| formula | space group | case | theory | volume per atom [Å3/atom] | experiment |
|---|---|---|---|---|---|
| tantalum digermanide | I4/mmm, No. 139 | +1% strain applied along the [100] axis | rev-vdW-DF2 | 17 | unstrained TaGe2 (P6222): volume = 15.79 Å³/atom (diffraction) |
| La₂MnHfO₆ (lanthanum manganese hafnium oxide) | P4/mmm, No. 123 | P = 3 GPa | MACE-MPA-0 (machine-learned potential) | 13 | - |